Calculated properties

We ran PBEsol on Ga2Se2Te [I4_1md, tetragonal] (+1% uniaxial deformation along [001]) and found that its ΔE vs. the undeformed cell is 0.320 meV/atom and its uniaxial tensile stress (negative in compression) is 0.361 GPa.

We ran SOGGA on NiAs-type SnIr ((11-20) in-plane biaxial strain of +1.5%) and found that its volume per atom is 19.2 Å³/atom. Measurements on unstrained SnIr (P63/mmc) find a volume of 19.05 Å³/atom (diffraction).

We ran MACE-MPA-0 (machine-learned potential) on ScAg3Cl6 [R-3, rhombohedral] and found that its elastic stiffness c44 is 6.68 GPa, its highest Γ-point phonon frequency of the simulation cell is 268.7 cm^-1, its Voigt-Reuss-Hill Poisson ratio ν_VRH is 0.390, its aggregate compressional wave velocity VP is 3.438 km s⁻¹, its transverse acoustic velocity vT in polycrystalline form is 1.462 km s⁻¹ and its elastic Debye temperature θD is 168.7 K.

We ran PBEsol on B3AlN4 [Cm] and found that its calculated band-gap energy is 1.68 eV.

When AlGa7As7P [R3m, rhombohedral] is calculated with r2SCAN (remark: without LO-TO splitting), the highest optical phonon frequency at Γ is 383 cm^-1.

We ran PBEsol on AlGaTe3 [Cc, monoclinic] and found that its heat of formation is -0.32 eV/atom.

We ran LDA on calcite-type GaBO3 and found that its heat of formation is -2.47 eV/atom.

We ran PET-OMat-S (machine-learned potential) on CoCu2SiSe2Te2 [C2, monoclinic] (remark: not the ground state) and found that its heat of formation is -0.12 eV/atom.

When AlGaCdSSe3 [P1, triclinic] ((001) in-plane biaxial strain of +2%) is calculated with HSE12, the lowest zone-center optical phonon frequency (negative if imaginary) is 67.04 cm^-1.

We ran HSE06 on RhMnCaP2 [I-4m2, tetragonal] (+0.5% uniaxial deformation along [100]) and found that its DOS near EF (about ±0.2 eV) is 0.259 states/eV per atom, its ΔE vs. the undeformed cell is 0.326 meV/atom and its uniaxial tensile stress (negative in compression) is 1.329 GPa.

When Sr2Ba2P2O [I4/mmm, tetragonal] ((001) in-plane biaxial strain of +2%) is calculated with PBEsol+D3(BJ), the volume per atom is 27.4 Å³/atom.

When FeMgO2 [I4_1/amd, tetragonal] is calculated with HSE06, the net spin moment is 1.00 μB per atom.

When PbGeSi6 [Amm2, orthorhombic] is calculated with r2SCAN, the volume per atom is 22.5 Å³/atom.

When RuGe [P6/mmm, hexagonal] (at the lattice parameters of FeGe) is calculated with PBEsol, the DOS near EF (about ±0.2 eV) is 1.248 states/eV per atom, the largest single-site spin moment (m_max) is 0.000 μB and the near-EF spin polarization is -9.87 %.

When SnInF5 [Immm, orthorhombic] is calculated with HSE06, the calculated band-gap energy is 3.07 eV.

When Ta2Si [I4/mcm, tetragonal] is calculated with LDA, the DOS near EF (about ±0.2 eV) is 0.570 states/eV per atom.

We ran SevenNet-l3i5 (machine-learned potential) on InNiVBr6 [P312] (remark: not the ground state; doubtful: it relaxed to a cell whose proportions differ from the given one's by over 8%) and found that its heat of formation is -0.74 eV/atom.

We ran HSE06 on PdBaAs [P-6m2, hexagonal] and found that its DOS near EF (about ±0.2 eV) is 0.358 states/eV per atom and its Fermi-surface average of vF is 7.125 10⁵ m/s.

When Ir2BaAs2 [I4/mmm, tetragonal] is calculated with r2SCAN, the volume per atom is 21.5 Å³/atom.

When Ga5P4Sb [Imm2, orthorhombic] ((100) biaxial strain, ε∥ = +1%, ε⊥ = 0) is calculated with HSE06 (remark: without LO-TO splitting), the highest optical phonon frequency at Γ is 373 cm^-1.

We ran HSE06 on CuRh2 [I4/mmm, tetragonal] (at the lattice parameters of Au2Cu) and found that its DOS near EF (about ±0.2 eV) is 0.776 states/eV per atom and its Fermi-surface average of vF is 4.405 10⁵ m/s.

When InPt2F8 [C2/m, monoclinic] is calculated with rVV10, the heat of formation is -1.66 eV/atom.

We ran PBEsol on ZnTiN2 [I-42d] and found that its heat of formation is -0.93 eV/atom.

When Cd2Hg3S3Se2 [Imm2] (-1.2% biaxial strain in the (001) plane) is calculated with r2SCAN (remark: without LO-TO splitting), the highest optical phonon frequency at Γ is 271 cm^-1.